V2MnFe [Fm-3m] by r²SCAN (remark: doubtful) -> D(E) averaged from about 0.2 eV below to about 0.2 eV above E$_{F}$ 0.445 states/eV per atom, average v$_{F}$ 4.540 10⁵ m/s, spin polarization near the Fermi level 40.52 %, largest on-site spin moment 2.921 Bohr magnetons
RbCs$_{2}$SbF$_{6}$ [Fm$\bar{3}$m] by HSE12s+SOC (remark: without LO-TO splitting) -> highest Γ-point phonon frequency 466 cm^-1
bismuth sulfochloride (BiSCl) [P2$_{1}$/m] by MACE-MPA-0+D3(BJ) (machine-learned potential) -> V/N 28.6 Å³/atom; vs observed: BiSCl (Pnma): volume = 25.79 Å³/atom (diffraction)
AsSeBr [R3m] by rev-vdW-DF2 -> mass per unit volume 4.947 g/cc, nearest-neighbor distance averaged over all atoms 2.698 angstrom, unit-cell parameter a 3.781 angstrom, unit cell dimension c 19.02 angstrom, mean bond length between the As site and its 6 nearest neighbours 2.736 angstrom
Ni2CuIn [P4/mmm] by HSE -> D(E) averaged from about 0.2 eV below to about 0.2 eV above E$_{F}$ 0.236 states/eV per atom, average v$_{F}$ 6.701 10⁵ m/s
Ga$_{2}$SbSe$_{4}$ [I4/m] by PET-OMAD-S (machine-learned potential) (remark: without LO-TO splitting) -> highest Γ-point phonon frequency 275 cm^-1
AuPS$_{2}$ [Cm] by r2SCAN+D3(BJ) (remark: doubtful) -> average electron effective mass 0.37 m₀
CdLiKO$_{2}$ [P3m1] by AFQMC -> cohesive energy E$_{c}$ 3.322 eV atom⁻¹
SnCdTeO$_{6}$ [P312] by GGA-PBEsol -> isotropic shear modulus μ (Hill approximation) 46.76 GPa, VRH Young's modulus 123.9 GPa, elastic constant C$_{11}$ 253.1 GPa, elastic constant C$_{12}$ 131.8 GPa, elastic constant C$_{13}$ 67.60 GPa
ScSb$_{3}$Se$_{4}$TeS [Pm] by rVV10 -> V/N 27.9 Å³/atom
CdMg$_{5}$S$_{2}$Se$_{2}$Te$_{2}$ [P1] by HSE -> calculated minimum direct band gap 2.657 eV
PdZr$_{2}$H$_{2}$ [I4/mmm] by GGA-PBEsol -> lowest zone-center optical phonon frequency (negative if imaginary) 128.0 cm^-1, phonon-limited in-plane resistivity ρ$_{ab}$ at 300 K 32.69 μΩ-cm, phonon contribution to the c-axis resistivity at 300 K 37.14 μΩ-cm, e-ph coupling constant 0.653, electronic mean free path ℓ at 300 K 3.062 nm
AlCuY$_{2}$ [Fm$\bar{3}$m] by GGA-PBEsol -> V/N 21.9 Å³/atom
ordered Ta$_{0.5}$Nb$_{0.5}$Mo [Pm] by PET-OMat-S (machine-learned potential) -> bulk modulus 216 GPa
2H-silver, -2% (11$\bar{2}$0) biaxial strain by HSE -> V/N 17.5 Å³/atom; vs observed: unstrained Ag (P63/mmc): volume = 17.81 Å³/atom (diffraction)
SnCdPb$_{3}$S$_{5}$ [R3m] by HSE -> calculated energy band gap 0.77 eV
Y2ScInN4 [P4mm], +2% biaxial strain in the (001) plane by r²SCAN -> V/N 13.8 Å³/atom
B2PBi [R3m], on the lattice of B2PSb by DFT-LDA -> D(E) averaged from about 0.2 eV below to about 0.2 eV above E$_{F}$ 0.051 states/eV per atom
Cu6BSn2 [Fm-3m] by HSE -> calculated energy band gap 0.00 eV
SrPb3S4 [Cmmm] by GGA-PBEsol -> bulk modulus 58 GPa
Na4SiCN4 [C2/m] by HSE -> calculated minimum direct band gap 2.341 eV
PtCuIrNb [Pmmm] by GGA-PBEsol -> formation enthalpy -0.33 eV atom⁻¹
ordered Sc$_{0.5}$Al$_{0.5}$N [P2/m] by HISS -> calculated minimum direct band gap 2.548 eV
ordered Sn$_{0.75}$Si$_{0.25}$O$_{2}$ [C2] by GGA-PBEsol -> highest Γ-point phonon frequency of the simulation cell 948.3 cm^-1, mixing energy relative to SnO$_{2}$ and SiO$_{2}$ in the I$\bar{4}$ structure 7.853 meV/atom